DFT results

We ran r²SCAN on chalcopyrite-type CuPN2(110) surface (7.7 Å film) and found that its IP is 5.70 eV.

When an isolated sheet of WS2 is calculated with PBE, the calculated largest spacing between adjacent energy levels near the Fermi level is 1.819 eV and the calculated energy separation between the highest filled and lowest empty states is 1.819 eV.

We ran PET-OMat-S+D3(BJ) (machine-learned potential) on trigonal In2AsSb(11-20) surface (#156) (8.9 Å film) and found that its surface energy σ is 0.50 J/m².

When cubic CaF2 (#225) is calculated with r²SCAN, the ΔEf is -4.25 eV atom⁻¹. As measured, it has a formation enthalpy of -1228 kJ/mol (298 K).

When a tantalum substitutional on hafnium (site 1 of 2) in trigonal ZrHfN2 (#164) (11.1% Ta) is calculated with PBEsol, the DOS near EF (about ±0.4 eV) is 0.320 states/eV per atom.

We ran PBE+rVV10L on the (111) surface of Cu2O (Pn-3m) (9.8 Å film) and found that its IP is 4.86 eV. In the lab, it shows an ionisation energy of 5.54 eV (cuprite, simple cubic, (111) face, 300 K, photoemission with 6 eV laser light).

We ran HSE06@PBE on ferroelectric NbLiO3(11-20) surface (#161) (10.3 Å film) and found that its IP is 8.14 eV.

When thortveitite-type Mg2As2O7(110) surface (#12) (10.3 Å film) is calculated with MACE-MPA-0 (machine-learned potential), the surface energy σ is 0.45 J/m².

We ran PBEsol on tetragonal In5As3Sb2 (#119) and found that its ΔEf is -0.13 eV atom⁻¹.

When rhombohedral Al2GaInO6 (#146) is calculated with PBE, the ΔEf is -2.31 eV atom⁻¹.

We ran r²SCAN on rhombohedral Ga2NAs(11-20) surface (#160) (3.6 Å film) and found that its EA is 3.27 eV.

We ran LDA on orthorhombic CrGeTe2(001) surface (#58) (4.0 Å film) and found that its total magnetic moment per atom is 1.00 μB/atom.

When the (110) surface of MgNi2Sn (Fm-3m) (4.4 Å film) is calculated with PBE, the mean nearest-neighbour distance is 2.573 Å, the film thickness (nucleus to nucleus) is 2.818 Å and the shortest interatomic distance d_min is 2.561 Å.

When rock-salt LiI(110) surface (6.3 Å film) is calculated with PBEsol, the IP is 5.49 eV. In experiments on LiI (Fm-3m), the ionisation energy is 7.3 eV (photoemission threshold).

When Hf substituting for Ta (site 2 of 2) in Ta3Nb2C5 (C2/m) (16.7% Hf) is calculated with r²SCAN, the DOS near EF (about ±0.4 eV) is 0.315 states/eV per atom.

We ran PBEsol on orthorhombic Pt2GeSi(100) surface (#31) (3.7 Å film) (remark: doubtful: it includes the strain energy of another functional's geometry) and found that its surface energy σ is 1.30 J/m².